Ge1 Mg1 N2 in R$\bar{3}$m, No. 166, under biaxial strain of -2% in the (0001) plane / HSE06@PBE / theoretical band gap 3.80 eV [observed: Ge1 Mg1 N2 (Pna21): band gap = 4.28 eV (film, optical transmittance)]
B1 O4 P1 in P1, No. 1 / PBEsol / energy relative to the P3121 order 99.11 meV/atom
Nb$_3$WO$_8$ (niobium tungsten oxide) in C2/m, No. 12, uniaxial strain ∥ [010]: +0.75% / PBE (remark: doubtful: the average over energy may be far from the value at the Fermi level itself, and can even change the other way) / density of states within about 0.4 eV of the Fermi level 0.473 states/eV per atom
HfTiV$_2$O$_8$ (hafnium titanium vanadium oxide) in Cmm2, No. 35, uniaxial strain ∥ [100]: -1.2% / PBE / longest distance from V to its first shell of neighbours 2.147 Å / mean transverse strain 0.390 %
Ge1 S2 Sn1, 2D sheet, uniaxial ΔL/L$_0$ = +0.75% along the in-plane direction orthogonal to a shortest lattice vector / HSE06@PBE / theoretical band gap 1.45 eV
intermetallic Sc$_2$PdIn in F$\bar{4}$3m, No. 216 / WC / volume 18.9 Å³ per atom
BiSmCuO4 in I4mm / MACE-MPA-0 (machine-learned potential) / lowest optical phonon at the zone centre (negative if imaginary) 80.43 cm⁻¹
CdZn2STe2 in Cm / r2SCAN+rVV10 (remark: doubtful: it includes the strain energy of another functional's geometry) / formation energy -0.63 eV per atom
Mo2 S7 Se1 W2, 2D sheet, both in-plane lattice constants changed by +0.5% / PBEsol / mean electron effective mass 0.39 electron masses
intermetallic MnFe$_5$Co in Cm, No. 8, under biaxial strain of +1.5% in the (100) plane / MEAM (force field) / energy relative to the unstrained cell 5.902 meV/atom / mean in-plane stress, positive in tension 5.231 GPa
Sr7CaSn8O24 in Pm-3m / PBE / theoretical smallest direct gap 1.006 eV
As1 Mn4 Sb3 in P$\bar{6}$m2, No. 187 / PBE / net magnetic moment 1.56 μB per atom
Ge1 Ni1 Pt3 Si3 in Pm, No. 6, uniaxial strain ∥ [001]: +3% / PET-OMat-S (machine-learned potential) / energy relative to the unstrained cell 6.065 meV/atom / uniaxial stress, positive in tension 4.093 GPa
Bi1 Ga1 Se2 Te1 in P3m1, No. 156 / rev-vdW-DF2 / volume 27.1 Å³ per atom
Mg$_3$Zn$_5$O$_8$ (magnesium zinc oxide) in Pm, No. 6, +2% uniaxial deformation along [001], cell otherwise fixed / r2SCAN / theoretical band gap 2.02 eV
Ba$_2$ZrPbO$_6$ (barium zirconium lead oxide) in P4/mmm, No. 123 / PBEsol / volume 15.1 Å³ per atom
AgCrS$_2$ (silver chromium sulfide) in C2/m, No. 12, under biaxial strain of -2.4% in the (001) plane / PBEsol / lattice constant a 14.42 Å / lattice constant b 3.351 Å / lattice constant c 5.831 Å / density 5.287 g/cm³ / mean distance to the nearest neighbour 2.321 Å / shortest distance from S to its first shell of neighbours 2.318 Å
Ga3 In3 S2 Se4 in Cm, No. 8, uniaxial strain ∥ [100]: -1% / SevenNet-0+D3(BJ) (machine-learned potential) / volume 26.2 Å³ per atom
rock-salt ZrN / PBEsol / density of states at the Fermi level 0.336 states/eV per atom / mean Fermi velocity 10.20 10⁵ m/s / shear modulus (Hill average) 163.6 GPa / Young's modulus (Hill average) 408.3 GPa / elastic constant C11 588.4 GPa / elastic constant C12 110.8 GPa [observed: shear modulus = 159 GPa (NaCl type), Young's modulus = 510 GPa (fcc), C11 = 471 GPa (295 K, neutron scattering), C12 = 88 GPa (rock salt)]
L12 TaCo$_3$ in Pm$\bar{3}$m, No. 221 / PBEsol / density of states within about 0.2 eV of the Fermi level 0.978 states/eV per atom / mean Fermi velocity 2.592 10⁵ m/s
tetragonal PbTiO$_3$, under biaxial strain of +2.4% in the (001) plane / PBEsol (remark: doubtful) / mean in-plane stress, positive in tension 4.723 GPa
GeSi7 in Pmm2 / HSE06@PBE / theoretical smallest direct gap 1.220 eV
rock-salt WC, fixed TaC cell / PBE / theoretical band gap 0.00 eV [observed: unstrained WC (cubic, Fm-3m): band gap = 0 eV (a metal, no gap)]
TiReGe (titanium rhenium germanide) in P$\bar{6}$2m, No. 189, uniaxial strain ∥ [11$\bar{2}$0]: -1% / SevenNet-0 (machine-learned potential) / volume 15.0 Å³ per atom